DFT results

Crystal & Symmetry & Case & experiment & Method & Remark & Result \\
\hline
SnCu2Ag & Amm2, orthorhombic & - & - & DFT-LDA & - & near-Fermi-level density of states (DOS, window half-width ≈ 0.2 eV) 0.257 states/eV per atom \\
WNbSe2Te2 & P3m1, trigonal & ε_biax = -1% in the (0001) plane & - & DFT-LDA & - & near-Fermi-level density of states (DOS, window half-width ≈ 0.2 eV) 0.644 states/eV per atom; strain energy 3.011 meV per atom; average in-plane normal stress (+ tensile, − compressive) -1.939 GPa \\
RuCo2 & P-3m1 & - & - & GGA-PBE & - & calculated density 10.06 g/cm^3; average distance from each atom to its closest neighbor 2.513 Å; unit-cell edge length a 2.589 Å; c 6.225 Å; mean Co-site bond distance (CN = 12) 2.563 Å \\
ordered CuIn0.5Ga0.5O2 & P-3m1, trigonal & - & - & RPBE & - & electron effective mass 0.45 m₀ \\
orthorhombic NiGe & Pnma & - & - & PBEsol+SOC & - & near-Fermi-level density of states (DOS, window half-width ≈ 0.2 eV) 0.301 states/eV per atom \\
CuF & P6_3mc, hexagonal & - & - & r2SCAN meta-GGA & - & energy relative to the I4/mmm phase -66.17 meV per atom \\
ordered PdSi0.5Ge0.5 & P2_1, monoclinic & -2% [010] uniaxial strain & - & GGA-PBE & - & unit-cell edge length a 5.000 Å; b-axis lattice constant 4.628 Å; c 5.523 Å; calculated density 8.209 g/cm^3; average distance from each atom to its closest neighbor 2.484 Å; minimum first-shell distance around Pd 2.424 Å \\
Li3SbO4 & I4/mmm, tetragonal & ε_biax = +2.4% in the (001) plane & - & GGA-PBEsol & - & ε∞ (isotropic average) 4.290; n∞ (orientational average) 2.071; Δn (ne − no) -0.080; wavenumber of the lowest-lying optical phonon at the Brillouin zone centre (negative if imaginary) -39.37 1/cm \\
NiAuS2 & R-3m, rhombohedral & using the AuCrS2 cell parameters & - & PW91 & - & calculated energy band gap 0.0 eV \\
W5Nb & Cmmm & - & - & rev-vdW-DF2 & - & near-Fermi-level density of states (DOS, window half-width ≈ 0.2 eV) 0.418 states/eV per atom \\
Hf2ZrTiO8 & C222 & - & - & AM05 & - & calculated energy band gap 3.0 eV \\
Cd3Cu6FeLa2 & P2/m, monoclinic & - & - & GGA-PBE & - & maximum atom-resolved spin moment 2.650 Bohr magnetons \\
ordered BeTe0.25Se0.75 & P-43m, cubic & - & - & HSE06@PBE & - & calculated direct band gap 2.824 eV \\
Mn2In2N3Cl3 & P-6m2, hexagonal & - & - & r2SCAN meta-GGA & - & magnetic moment per atom 0.7 μB per atom \\
Mg3Cu3P4 & P-43m & on the lattice of Mg3Cu3As4 & - & GGA-PBE & - & average distance from each atom to its closest neighbor 2.525 Å; mean P-site bond distance (CN = 6) 2.566 Å \\
NbNa3S4 & I-43m, cubic & - & - & HSE06@PBE & - & calculated energy band gap 2.9 eV \\
ordered Cd0.5Zn0.5O & R3m, rhombohedral & - & - & HSE06 hybrid DFT & - & calculated energy band gap 1.2 eV \\
AlTlF4 & C2/c, monoclinic & - & - & PET-MAD-S 1.6 (machine-learned potential) & - & E_f -3.3 eV/atom \\
Co2RhRu & Cm, monoclinic & ε_biax = +2% in the (010) plane & - & GGA-PBE & doubtful & strain energy 12.00 meV per atom \\
TaAl & Cmmm & - & TaAl (phase not stated): band gap 0 eV (metallic, no gap) & revTPSS & - & calculated energy band gap 0.0 eV \\
zinc blende ZnS & - & - & bulk modulus 77.1 GPa & GGA-PBE & - & K0 69 GPa \\
wurtzite AlN & - & - & volume 10.43 Å³/atom (diffraction) & GGA-PBEsol & - & volume per atom 10 Å3/atom \\
Al7Ni & I4/mmm, tetragonal & ε_biax = +3.6% in the (001) plane & - & DFT-LDA & doubtful & strain energy 27.07 meV per atom \\
Al4CuRh & I422, tetragonal & +2% axial strain along [001] at fixed cross-section & - & GGA-PBE & doubtful: the k-mesh, or the interpolation on it, may be too coarse & near-Fermi-level density of states (DOS, window half-width ≈ 0.2 eV) 0.390 states/eV per atom \\
Mo3ZrC2N2 & P-3m1, trigonal & ε_biax = +3% in the (11-20) plane & - & GGA-PBEsol & - & calculated energy band gap 0.0 eV \\
ordered MoS1.5Te0.5 & - & atomically thin sheet & - & r2SCAN meta-GGA & - & directional harmonic mean hole mass ⟨1/mh*⟩⁻¹ 1.468 m₀ \\
HgCuNaTe2 & P-4m2, tetragonal & - & - & PET-MAD-S 1.6 (machine-learned potential) & without LO-TO splitting & maximum zone-center phonon frequency (no LO-TO splitting) 223 1/cm \\
ordered Si2.5Ge0.5N4 & Cc, monoclinic & ε_biax = +1% in the (001) plane & - & GLLB-SC & - & calculated direct band gap 6.350 eV \\
Pb4SnSe5 & R-3m & - & - & GGA-PBE & doubtful: the gap is so narrow that the bands may be inverted & electron effective mass 0.11 m₀ \\
Ti2WHf2C5 & R3m, rhombohedral & +1.5% [1-100] uniaxial strain & - & GGA-PBE & - & volume per atom 11 Å3/atom \\
ordered HgGaSe1.5Te0.5 & P3m1, trigonal & - & - & PBE+D3(BJ) & - & near-Fermi-level density of states (DOS, window half-width ≈ 0.2 eV) 0.451 states/eV per atom \\
Hf3N4 & Fd-3m & - & - & GGA-PBE & - & electron effective mass 0.27 m₀ \\